Computed values

Task: estimate the WC result for scandium aluminate in R-3c.
Answer: average volume per atom 9 Å^3/atom
Experimentally, ScAlO3 (Pnma) has a volume of 9.30 Å³/atom (283 K, diffraction).

Task: estimate the PBEsol result for TiRu3 in I4/mmm.
Answer: average volume per atom 14 Å^3/atom

Q: What does PBEsol give for VCrMnGe in F-43m (remark: doubtful)?
A: The average volume per atom is 12 Å^3/atom.

Q: What does HSE06 give for Cu3Se2 in R32?
A: The average volume per atom is 17 Å^3/atom.
In the lab, Cu3Se2 (P-421m) shows a volume of 17.54 Å³/atom (diffraction).